First-principles data

1. SnF2Br2 in Cmmm, -1.2% biaxial strain in the (010) plane: r2SCAN+D3(BJ) lowest optical phonon at the zone centre (negative if imaginary) 56.82 cm⁻¹
2. HfSiN2O in Cm: PBE mean electron mass 1.07 m_e
3. manganese iron antimonide (MnFeSb) in P4/nmm, on the lattice of MnFeAs: LDA density of states within about 0.4 eV of the Fermi level 1.220 states/eV per atom, largest spin moment on one atom 1.626 μB
4. W2TeO9 in Cmmm, +1.5% shear strain between [100] and [001]: PBE (remark: doubtful) hole mass (harmonic mean over directions) 1.722 m_e
5. SnSi6Ge7 in R3, +0.8% biaxial strain in the (0001) plane: PBEsol volume 22.6 Å³/atom
6. indium chromium platinum oxide (In6Cr2PtO8) in R-3m: r2SCAN largest spin moment on one atom 2.830 μB
7. ordered Sn0.125Si0.375Ge0.5 in Amm2: PET-MAD-S 1.6 (machine-learned potential) volume 23.1 Å³/atom
8. scandium indium oxide (ScInO3) in R3c: r2SCAN shear modulus (Hill average) 76.13 GPa, Young's modulus (Hill average) 200.5 GPa, elastic constant C11 308.4 GPa, elastic constant C12 157.2 GPa, elastic constant C13 121.4 GPa
9. SnPb3C2Ge2 in Pmm2: MACE-MPA-0 (machine-learned potential) volume 24.3 Å³/atom
10. monoclinic hafnium(IV) oxide in P2_1/c: PBEsol mean electron mass 1.29 m_e
11. chromic arsenate (CrAsO4) in I-4: optB86b-vdW+U density of states within about 0.2 eV of the Fermi level 0.615 states/eV per atom, spin polarisation near the Fermi level 100 %, largest spin moment on one atom 3.029 μB
12. dibismuth tritelluride (Bi2Te3), sheet: r2SCAN+D3(BJ) electron affinity 4.31 eV
13. ordered Mg0.4Zn0.6O in Imm2, +1% biaxial strain in the (001) plane, other dimensions held: MACE-MPA-0 (machine-learned potential) energy relative to the unstrained cell 1.982 meV/atom, mean in-plane stress, positive in tension 2.509 GPa
14. CdMnSe2 in R-3m: PBEsol density of states within about 0.4 eV of the Fermi level 0.164 states/eV per atom, largest spin moment on one atom 4.295 μB
15. titanium(IV) oxide (TiO2) in Fd-3m, +0.75% biaxial strain in the (001) plane: LDA (remark: without LO-TO splitting) top optical phonon 1006 cm-1; vs experiment: unstrained TiO2 (rutile, P42/mnm): highest zone-centre phonon = 826 cm⁻¹ (Raman)
16. Sn3S2Se4 in R3: GLLB-SC mean electron mass 0.32 m_e